La3B2N5 (P21/c): calculated and measured properties

Volume
- calculated, DFT (r2SCAN): 13.71 Å³/atom
- expt.: 13.70 Å³/atom (diffraction)